CaPdGa2Si (space group C2) by PET-OMat-S (machine-learned potential) -> volume per atom 18.7 Å^3/atom
TiSb (space group P213) by PET-MAD-S 1.6 (machine-learned potential) -> volume per atom 19.7 Å^3/atom; vs experiment: TiSb (P63/mmc): volume 22.91 Å³/atom (diffraction)